Relaxed structures from a DFT study of Ce on Li's site in LiNbO3 (R3c)

They can include metastable forms and reference structures, such as a clean host or a free molecule. Learned potentials proposed many of the starting structures, and made any amorphous part.

A periodic cell (CeLi15Nb16O48, charge +1), relaxed in HSE06 with forces of up to 0.20 eV/Å left:
80
Lattice="-5.1376 -8.8986 0 -10.2753 0 0 -5.1376 -2.9662 -9.2559" pbc="T T T"
Li -7.741 -7.393 -9.253
Li -10.257 -3.013 -9.246
Nb -17.863 -10.351 -8.534
Nb -12.927 -10.299 -8.549
Nb -15.449 -6.044 -8.534
Nb -10.266 -5.967 -8.531
O -9.31 -10.641 -7.794
O -14.838 -4.416 -7.794
O -6.684 -2.743 -7.775
O -14.535 -10.558 -7.622
O -17.291 -8.847 -7.61
O -12.254 -8.847 -7.585
O -14.429 -7.292 -7.612
O -9.261 -7.268 -7.624
O -6.781 -6.175 -7.616
O -11.915 -6.137 -7.632
O -9.647 -4.41 -7.629
O -11.831 -2.793 -7.623
Li -10.278 -8.938 -7.033
Li -12.864 -4.445 -7.026
Li -7.697 -4.435 -7.042
Li -15.408 -8.909 -6.897
Nb -5.143 -2.969 -6.3
Nb -12.83 -7.407 -6.221
Nb -7.709 -7.422 -6.194
Nb -10.251 -2.967 -6.236
O -10.873 -10.328 -5.436
O -13.524 -5.885 -5.351
O -6.166 -4.255 -5.426
O -13.788 -3.208 -5.44
O -16.038 -10.356 -5.286
O -8.671 -8.768 -5.339
O -16.364 -7.618 -5.26
O -11.173 -7.614 -5.335
O -8.359 -5.886 -5.333
O -11.283 -4.285 -5.328
O -8.621 -3.14 -5.341
O -13.805 -8.669 -5.223
Li -12.76 -10.366 -4.709
Li -10.279 -5.919 -4.679
Li -5.168 -5.865 -4.706
Li -12.862 -1.568 -4.712
Nb -10.278 -8.86 -3.971
Nb -12.809 -4.474 -3.997
Nb -7.733 -4.461 -3.965
Nb -15.401 -8.936 -3.943
O -11.883 -9.158 -3.102
O -6.694 -5.711 -3.092
O -4.232 -4.635 -3.086
O -12.28 -2.928 -3.101
O -7.033 -2.915 -3.069
O -4.161 -1.34 -3.066
O -9.622 -7.386 -3.035
O -11.859 -5.776 -3.042
O -9.345 -4.645 -3.042
O -9.305 -1.273 -2.861
O -6.719 -9.112 -2.797
O -14.842 -7.432 -2.782
Li -10.356 -2.969 -2.353
Li -5.132 -2.991 -2.364
Li -12.821 -7.48 -2.347
Li -7.679 -7.358 -2.328
Nb -5.053 -5.796 -1.696
Nb -7.583 -1.607 -1.653
Nb -2.723 -1.509 -1.691
Nb -10.289 -5.932 -1.64
O -13.203 -8.84 -0.771
O -11.326 -1.961 -0.759
O -8.316 -8.885 -0.669
O -11.243 -7.234 -0.704
O -6.317 -6.956 -0.704
O -13.802 -6.134 -0.667
O -8.699 -6.111 -0.693
O -10.922 -4.459 -0.696
O -5.781 -4.321 -0.717
O -8.677 -2.762 -0.683
O -3.605 -2.833 -0.697
O -5.996 -1.692 -0.712
Ce -15.434 -8.879 -0.61
Li -7.652 -4.444 -0.016

A periodic cell (CeLi15Nb16O48, net moment 1 μB), relaxed in HSE06 with forces of up to 0.20 eV/Å left:
80
Lattice="-5.1376 -8.8986 0 -10.2753 0 0 -5.1376 -2.9662 -9.2559" pbc="T T T"
Nb -17.833 -10.363 -8.562
Nb -12.932 -10.296 -8.568
Nb -15.418 -6.08 -8.6
Nb -10.264 -5.97 -8.534
O -9.314 -10.628 -7.789
O -6.704 -2.738 -7.774
O -14.882 -4.405 -7.742
O -14.537 -10.554 -7.62
O -17.306 -8.865 -7.577
O -12.255 -8.857 -7.572
O -14.417 -7.297 -7.611
O -9.276 -7.274 -7.631
O -6.783 -6.184 -7.613
O -11.921 -6.132 -7.633
O -9.642 -4.417 -7.613
O -11.828 -2.807 -7.616
Li -10.266 -8.958 -7.054
Li -7.671 -4.446 -7.072
Li -12.886 -4.453 -7.047
Li -15.407 -8.908 -6.898
Nb -5.117 -2.979 -6.331
Nb -12.824 -7.404 -6.238
Nb -7.669 -7.398 -6.245
Nb -10.241 -2.97 -6.244
O -10.879 -10.323 -5.442
O -13.525 -5.873 -5.354
O -6.167 -4.225 -5.396
O -13.777 -3.197 -5.433
O -16.037 -10.347 -5.284
O -8.676 -8.728 -5.297
O -16.351 -7.61 -5.263
O -11.188 -7.602 -5.33
O -8.376 -5.89 -5.329
O -11.27 -4.272 -5.307
O -8.622 -3.124 -5.335
O -13.818 -8.655 -5.217
Li -12.754 -10.359 -4.733
Li -10.271 -5.922 -4.686
Li -5.16 -5.864 -4.728
Li -12.849 -1.554 -4.742
Nb -10.253 -8.89 -4.023
Nb -12.809 -4.481 -4.009
Nb -7.721 -4.501 -4.011
Nb -15.401 -8.936 -3.948
O -11.894 -9.177 -3.104
O -6.685 -5.735 -3.094
O -4.233 -4.632 -3.084
O -12.288 -2.928 -3.093
O -4.175 -1.36 -3.062
O -9.655 -7.417 -3.009
O -11.874 -5.782 -3.044
O -9.36 -4.655 -3.036
O -7.075 -2.964 -3
O -9.32 -1.27 -2.868
O -6.727 -9.103 -2.819
O -14.831 -7.443 -2.787
Li -12.809 -7.493 -2.365
Li -7.683 -7.37 -2.362
Li -10.35 -2.975 -2.38
Li -5.143 -3.009 -2.361
Nb -10.255 -5.921 -1.702
Nb -5.054 -5.796 -1.702
Nb -7.549 -1.583 -1.701
Nb -2.723 -1.511 -1.702
O -13.202 -8.812 -0.762
O -11.355 -1.964 -0.768
O -8.33 -8.883 -0.678
O -11.245 -7.193 -0.667
O -6.308 -6.956 -0.7
O -13.811 -6.121 -0.668
O -8.685 -6.103 -0.698
O -10.926 -4.46 -0.695
O -5.788 -4.321 -0.715
O -3.614 -2.827 -0.691
O -8.71 -2.699 -0.654
O -5.997 -1.681 -0.701
Ce -15.423 -8.901 -0.563
Li -7.661 -4.415 -0.056
Li -2.58 -4.422 -0.008
Li -5.119 -0.024 -0.013

A periodic cell (CeLi15Nb16O48, charge -1), relaxed in HSE06 with forces of up to 0.15 eV/Å left:
80
Lattice="-5.1376 -8.8986 0 -10.2753 0 0 -5.1376 -2.9662 -9.2559" pbc="T T T"
Li -10.253 -2.987 -9.25
Nb -17.815 -10.381 -8.585
Nb -12.924 -10.289 -8.562
Nb -15.382 -6.095 -8.636
Nb -10.259 -5.966 -8.532
O -9.324 -10.622 -7.762
O -6.705 -2.744 -7.773
O -14.898 -4.414 -7.705
O -14.527 -10.55 -7.608
O -12.241 -8.857 -7.561
O -14.4 -7.309 -7.606
O -9.282 -7.268 -7.617
O -6.766 -6.195 -7.622
O -11.917 -6.127 -7.626
O -9.627 -4.415 -7.603
O -11.814 -2.817 -7.605
O -17.33 -8.874 -7.528
Li -10.25 -8.965 -7.057
Li -7.643 -4.464 -7.063
Li -12.877 -4.458 -7.029
Li -15.417 -8.912 -6.9
Nb -5.077 -2.968 -6.359
Nb -7.631 -7.399 -6.272
Nb -12.826 -7.402 -6.232
Nb -10.234 -2.97 -6.236
O -10.873 -10.301 -5.432
O -6.167 -4.179 -5.351
O -13.757 -3.194 -5.419
O -16.035 -10.345 -5.275
O -16.32 -7.606 -5.255
O -11.187 -7.589 -5.323
O -13.522 -5.867 -5.348
O -8.357 -5.875 -5.341
O -11.261 -4.282 -5.296
O -8.624 -3.107 -5.318
O -13.804 -8.657 -5.203
O -8.657 -8.685 -5.243
Li -12.731 -10.359 -4.728
Li -10.233 -5.929 -4.686
Li -5.153 -5.838 -4.73
Li -12.839 -1.542 -4.73
Nb -10.238 -8.92 -4.069
Nb -12.799 -4.474 -3.995
Nb -7.684 -4.511 -4.03
Nb -15.398 -8.931 -3.945
O -11.907 -9.195 -3.092
O -6.669 -5.756 -3.085
O -4.229 -4.632 -3.072
O -12.272 -2.928 -3.08
O -4.167 -1.374 -3.056
O -9.689 -7.423 -2.972
O -11.888 -5.784 -3.028
O -9.355 -4.663 -3.041
O -7.089 -2.994 -2.952
O -9.324 -1.266 -2.853
O -6.728 -9.102 -2.807
O -14.815 -7.447 -2.766
Li -12.786 -7.502 -2.361
Li -7.689 -7.376 -2.363
Li -10.316 -2.995 -2.351
Li -5.146 -3.018 -2.35
Nb -10.215 -5.933 -1.736
Nb -5.048 -5.807 -1.694
Nb -7.519 -1.55 -1.732
Nb -2.726 -1.502 -1.694
O -8.338 -8.878 -0.67
O -13.199 -8.784 -0.744
O -6.284 -6.978 -0.68
O -13.807 -6.105 -0.652
O -8.656 -6.105 -0.696
O -10.908 -4.445 -0.707
O -5.783 -4.326 -0.704
O -3.612 -2.828 -0.683
O -11.366 -1.943 -0.749
O -5.992 -1.679 -0.683
O -11.228 -7.141 -0.613
O -8.736 -2.67 -0.632
Ce -15.4 -8.908 -0.544
Li -7.656 -4.397 -0.069
Li -12.82 -4.419 -0.008

A periodic cell (CeLi15Nb16O48, charge -3, net moment 2 μB), relaxed in HSE06 with forces of up to 0.12 eV/Å left:
80
Lattice="-5.1376 -8.8986 0 -10.2753 0 0 -5.1376 -2.9662 -9.2559" pbc="T T T"
Li -10.26 -3.008 -9.241
Nb -17.826 -10.38 -8.573
Nb -12.929 -10.332 -8.596
Nb -15.398 -6.086 -8.618
Nb -10.257 -5.968 -8.568
O -9.328 -10.615 -7.737
O -14.884 -4.43 -7.667
O -6.699 -2.764 -7.748
O -14.535 -10.556 -7.583
O -14.424 -7.325 -7.603
O -9.293 -7.285 -7.607
O -6.779 -6.185 -7.588
O -11.94 -6.138 -7.618
O -11.835 -2.81 -7.576
O -17.328 -8.874 -7.515
O -12.259 -8.883 -7.522
O -9.668 -4.431 -7.538
Li -10.283 -8.96 -7.065
Li -7.665 -4.459 -7.05
Li -12.887 -4.477 -7.022
Li -15.41 -8.907 -6.866
Nb -5.086 -2.962 -6.362
Nb -12.806 -7.415 -6.274
Nb -7.656 -7.4 -6.269
Nb -10.211 -2.959 -6.25
O -10.891 -10.298 -5.412
O -13.773 -3.18 -5.4
O -11.164 -7.575 -5.301
O -13.524 -5.86 -5.341
O -8.382 -5.864 -5.324
O -6.169 -4.183 -5.328
O -8.609 -3.097 -5.291
O -16.052 -10.317 -5.234
O -8.653 -8.707 -5.218
O -13.816 -8.641 -5.218
O -16.364 -7.564 -5.245
O -11.266 -4.229 -5.231
Li -12.768 -10.32 -4.737
Li -10.254 -5.907 -4.679
Li -5.151 -5.846 -4.737
Li -12.842 -1.551 -4.696
Nb -10.258 -8.914 -4.065
Nb -15.398 -8.904 -3.977
Nb -12.811 -4.509 -4.021
Nb -7.685 -4.51 -4.022
O -11.916 -9.184 -3.075
O -6.682 -5.769 -3.068
O -9.677 -7.425 -2.953
O -11.88 -5.798 -3.011
O -9.359 -4.658 -3.019
O -4.239 -4.628 -3.043
O -12.317 -2.935 -3.012
O -4.193 -1.373 -3.045
O -7.073 -3.014 -2.926
O -14.797 -7.438 -2.776
O -6.724 -9.133 -2.733
O -9.306 -1.288 -2.748
Li -12.802 -7.501 -2.361
Li -7.7 -7.39 -2.351
Li -10.361 -2.997 -2.352
Li -5.14 -3.008 -2.302
Nb -10.227 -5.934 -1.724
Nb -5.052 -5.801 -1.693
Nb -7.574 -1.562 -1.744
Nb -2.706 -1.507 -1.731
O -13.203 -8.787 -0.708
O -8.653 -6.103 -0.694
O -10.922 -4.462 -0.689
O -5.805 -4.328 -0.687
O -11.382 -1.966 -0.674
O -6.015 -1.673 -0.671
Ce -15.409 -8.923 -0.592
O -8.36 -8.879 -0.638
O -11.22 -7.156 -0.595
O -6.265 -6.966 -0.645
O -13.801 -6.111 -0.639
O -3.627 -2.812 -0.625
O -8.728 -2.701 -0.584
Li -7.663 -4.401 -0.031
Li -2.574 -4.41 -0.013

A periodic cell (CeLi15Nb16O48, charge +1), relaxed in DD-RSH-CAM with forces of up to 0.26 eV/Å left:
80
Lattice="-5.1376 -8.8986 0 -10.2753 0 0 -5.1376 -2.9662 -9.2559" pbc="T T T"
Li -10.256 -3.022 -9.245
Nb -17.856 -10.35 -8.538
Nb -12.919 -10.289 -8.543
Nb -15.458 -6.047 -8.535
Nb -10.259 -5.964 -8.532
O -9.284 -10.666 -7.781
O -14.87 -4.43 -7.768
O -6.684 -2.711 -7.754
O -14.512 -10.578 -7.627
O -17.312 -8.856 -7.604
O -12.26 -8.837 -7.602
O -14.421 -7.267 -7.616
O -9.253 -7.245 -7.623
O -11.897 -6.155 -7.649
O -6.773 -6.195 -7.612
O -9.659 -4.414 -7.643
O -11.817 -2.782 -7.632
Li -10.273 -8.932 -7.033
Li -12.854 -4.453 -7.027
Li -7.702 -4.439 -7.041
Li -15.404 -8.915 -6.917
Nb -5.14 -2.969 -6.285
Nb -12.835 -7.409 -6.218
Nb -7.705 -7.423 -6.194
Nb -10.263 -2.972 -6.236
O -10.854 -10.329 -5.433
O -13.497 -5.888 -5.352
O -6.171 -4.237 -5.419
O -13.797 -3.222 -5.43
O -16.029 -10.376 -5.324
O -13.795 -8.668 -5.267
O -8.68 -8.746 -5.335
O -16.373 -7.633 -5.264
O -11.188 -7.624 -5.334
O -8.337 -5.896 -5.327
O -11.288 -4.281 -5.332
O -8.642 -3.165 -5.345
Li -12.758 -10.373 -4.718
Li -10.277 -5.923 -4.688
Li -5.165 -5.863 -4.712
Li -12.861 -1.569 -4.72
Nb -15.402 -8.941 -3.953
Nb -10.28 -8.858 -3.972
Nb -12.806 -4.468 -3.988
Nb -7.735 -4.461 -3.964
O -11.872 -9.168 -3.109
O -6.692 -5.685 -3.089
O -4.218 -4.654 -3.076
O -12.294 -2.932 -3.109
O -7.059 -2.916 -3.064
O -4.159 -1.32 -3.055
O -9.647 -7.39 -3.033
O -11.853 -5.749 -3.039
O -9.333 -4.66 -3.04
O -9.295 -1.25 -2.871
O -6.727 -9.136 -2.756
O -14.866 -7.41 -2.75
Li -5.132 -2.996 -2.365
Li -12.834 -7.483 -2.346
Li -7.667 -7.365 -2.323
Li -10.359 -2.95 -2.349
Nb -5.059 -5.799 -1.692
Nb -7.572 -1.597 -1.659
Nb -2.729 -1.495 -1.686
Nb -10.283 -5.93 -1.64
O -13.182 -8.84 -0.777
O -8.303 -8.894 -0.653
O -11.258 -7.204 -0.706
O -6.32 -6.95 -0.708
O -13.827 -6.145 -0.655
O -8.707 -6.135 -0.695
O -10.892 -4.458 -0.699
O -5.768 -4.328 -0.722
O -3.62 -2.827 -0.707
O -8.689 -2.717 -0.689
O -11.355 -1.977 -0.748
O -6.007 -1.705 -0.715
Ce -15.422 -8.896 -0.592
Li -7.645 -4.431 -0.03
Li -2.611 -4.419 -0.004

A periodic cell (CeLi15Nb16O48, charge -1), relaxed in DD-RSH-CAM with forces of up to 0.11 eV/Å left:
80
Lattice="-5.1376 -8.8986 0 -10.2753 0 0 -5.1376 -2.9662 -9.2559" pbc="T T T"
Li -10.256 -3.008 -9.241
Nb -17.81 -10.377 -8.588
Nb -15.384 -6.09 -8.637
Nb -12.911 -10.273 -8.539
Nb -10.253 -5.958 -8.527
O -6.708 -2.713 -7.757
O -9.301 -10.648 -7.747
O -14.928 -4.425 -7.678
O -14.503 -10.571 -7.616
O -12.23 -8.84 -7.588
O -14.386 -7.28 -7.615
O -9.279 -7.247 -7.615
O -6.76 -6.22 -7.624
O -11.899 -6.142 -7.648
O -9.632 -4.421 -7.63
O -11.799 -2.81 -7.618
O -17.351 -8.885 -7.516
Li -10.235 -8.972 -7.069
Li -7.642 -4.477 -7.069
Li -12.861 -4.467 -7.031
Li -15.417 -8.917 -6.925
Nb -5.069 -2.968 -6.354
Nb -7.629 -7.406 -6.278
Nb -12.837 -7.403 -6.214
Nb -10.258 -2.976 -6.223
O -10.85 -10.296 -5.433
O -13.5 -5.877 -5.351
O -13.763 -3.209 -5.409
O -16.041 -10.377 -5.326
O -13.782 -8.676 -5.27
O -16.324 -7.626 -5.263
O -11.204 -7.592 -5.316
O -8.326 -5.876 -5.343
O -11.266 -4.296 -5.31
O -6.168 -4.157 -5.34
O -8.651 -3.128 -5.324
O -8.671 -8.657 -5.234
Li -12.717 -10.371 -4.746
Li -10.21 -5.935 -4.694
Li -5.153 -5.84 -4.737
Li -12.842 -1.539 -4.732
Nb -10.237 -8.92 -4.068
Nb -12.797 -4.457 -3.968
Nb -7.679 -4.506 -4.031
Nb -15.408 -8.933 -3.95
O -11.904 -9.207 -3.1
O -6.666 -5.73 -3.083
O -4.213 -4.651 -3.059
O -12.272 -2.933 -3.091
O -9.718 -7.423 -2.965
O -11.888 -5.755 -3.018
O -9.345 -4.687 -3.043
O -4.17 -1.357 -3.046
O -7.115 -2.993 -2.948
O -9.323 -1.24 -2.857
O -6.759 -9.126 -2.767
O -14.838 -7.418 -2.728
Li -12.793 -7.504 -2.35
Li -7.666 -7.381 -2.347
Li -10.3 -2.984 -2.322
Li -5.145 -3.02 -2.341
Nb -10.203 -5.931 -1.731
Nb -5.056 -5.816 -1.682
Nb -7.517 -1.541 -1.746
Nb -2.739 -1.47 -1.679
O -13.172 -8.777 -0.751
O -8.342 -8.885 -0.652
O -6.298 -6.988 -0.697
O -8.664 -6.124 -0.689
O -10.873 -4.431 -0.712
O -5.777 -4.343 -0.712
O -3.634 -2.831 -0.709
O -11.402 -1.944 -0.733
O -6.012 -1.7 -0.689
O -11.246 -7.101 -0.606
O -13.835 -6.116 -0.63
O -8.762 -2.624 -0.637
Ce -15.386 -8.918 -0.541
Li -7.647 -4.379 -0.089
Li -12.815 -4.399 -0.023

A periodic cell (CeLi15Nb16O48, charge -3), relaxed in DD-RSH-CAM with forces of up to 0.21 eV/Å left:
80
Lattice="-5.1376 -8.8986 0 -10.2753 0 0 -5.1376 -2.9662 -9.2559" pbc="T T T"
Li -7.699 -7.356 -9.247
Li -10.252 -3.049 -9.221
Nb -17.822 -10.378 -8.58
Nb -15.386 -6.082 -8.623
Nb -10.297 -5.988 -8.556
Nb -12.905 -10.267 -8.539
O -6.718 -2.724 -7.751
O -9.318 -10.641 -7.726
O -14.919 -4.421 -7.664
O -14.511 -10.513 -7.63
O -12.212 -8.83 -7.586
O -14.414 -7.294 -7.589
O -9.295 -7.264 -7.614
O -6.783 -6.205 -7.619
O -11.942 -6.144 -7.609
O -9.639 -4.46 -7.629
O -11.812 -2.792 -7.584
O -17.365 -8.875 -7.509
Li -10.234 -8.963 -7.104
Li -7.68 -4.49 -7.085
Li -12.816 -4.473 -6.956
Li -15.414 -8.908 -6.88
Nb -5.072 -2.973 -6.35
Nb -7.639 -7.389 -6.269
Nb -10.21 -2.966 -6.261
Nb -12.843 -7.397 -6.204
O -10.862 -10.296 -5.42
O -13.784 -3.188 -5.393
O -13.796 -8.718 -5.315
O -11.217 -7.587 -5.282
O -16.359 -7.548 -5.278
O -13.518 -5.903 -5.331
O -8.365 -5.853 -5.343
O -11.353 -4.317 -5.27
O -6.182 -4.16 -5.334
O -8.632 -3.097 -5.274
O -16.079 -10.282 -5.194
O -8.677 -8.654 -5.213
Li -12.738 -10.338 -4.779
Li -10.247 -5.884 -4.726
Li -5.142 -5.848 -4.671
Li -12.813 -1.551 -4.75
Nb -10.242 -8.928 -4.053
Nb -15.419 -8.929 -3.977
Nb -12.775 -4.452 -3.953
Nb -7.689 -4.508 -4.028
O -11.918 -9.224 -3.095
O -6.677 -5.754 -3.085
O -4.218 -4.627 -3.123
O -11.908 -5.768 -2.962
O -9.355 -4.694 -3.037
O -12.265 -2.919 -3.04
O -4.172 -1.356 -3.029
O -14.774 -7.476 -2.856
O -9.735 -7.437 -2.938
O -7.1 -3.028 -2.911
O -6.738 -9.128 -2.693
O -9.319 -1.282 -2.69
Li -12.835 -7.505 -2.343
Li -7.637 -7.398 -2.295
Li -10.307 -2.958 -2.309
Li -5.149 -3.04 -2.255
Nb -7.569 -1.56 -1.754
Nb -10.219 -5.936 -1.722
Nb -5.055 -5.814 -1.707
Nb -2.734 -1.481 -1.663
O -13.178 -8.794 -0.711
O -6.356 -7.039 -0.694
O -8.682 -6.11 -0.678
O -10.889 -4.431 -0.692
O -3.628 -2.855 -0.702
O -11.407 -1.941 -0.668
O -6.021 -1.69 -0.681
Ce -15.389 -8.898 -0.589
O -8.378 -8.906 -0.632
O -11.243 -7.109 -0.578
O -13.84 -6.162 -0.625
O -5.812 -4.306 -0.644
O -8.74 -2.683 -0.571
Li -7.635 -4.383 0
